Calculated properties

crystal; space group; system; method; remark; result; experiment
Sc2InAlN4; P2/m; +3.6% axial strain along [100] at fixed cross-section; mTASK; -; theoretical electronic band gap 2.30 eV; -
TaWV2S8; Pmm2; +0.8% isotropic strain within the (010) plane; r2SCAN+D3(BJ); -; "distance from V to its farthest first-shell neighbor 2.410 Å; strain along the (010) plane normal -0.280 %"; -
HfPdAgSn; F-43m; constrained to the HfPdAgAl lattice; HSE06; -; "D(E) averaged from about 0.2 eV below to about 0.2 eV above EF 0.274 states/eV per atom; avg. Fermi velocity vF 8.510 10⁵ m/s"; -
Sc2Ir; I4/mmm; -; optPBE-vdW; -; volume 20.3 Å³/atom; -
KLiBe2P2; C2/m; -; vdW-DF2; -; theoretical electronic band gap 1.58 eV; -
MnRuNiAl; F-43m; under uniaxial strain of +0.75% in the [001] direction; r2SCAN; -; "ρ 7.896 g/cm3; mean nearest-neighbor separation 2.546 Å; shortest Mn–X distance (X in the first shell) 2.546 Å; distance from Mn to its farthest first-shell neighbor 2.546 Å; mean transverse strain ε_trans -0.247 %"; -
CaAg2SnSe4; I-4; -; PBEsol; -; volume 28.6 Å³/atom; -
Y10PN; P2/m; -; r2SCAN; -; bulk modulus K 47 GPa; -
SbSI; C2/m; -; MACE-MPA-0+D3(BJ) (machine-learned potential); -; volume 29.6 Å³/atom; SbSI (Pnma): volume = 29.49 Å³/atom (diffraction)
In2GaAl3P6; C222; -; PBEsol; without LO-TO splitting; highest Γ-point phonon frequency 432 cm^-1; -
V2Ir3Al; P4/mmm; -; AM05; -; D(E) averaged from about 0.4 eV below to about 0.4 eV above EF 0.767 states/eV per atom; -
In2O3; R-3; +0.75% shear strain between [11-20] and [1-100]; GW (G0W0@HSE06); -; theoretical electronic band gap 3.02 eV; unstrained In2O3 (cubic, Ia-3): band gap = 2.8 eV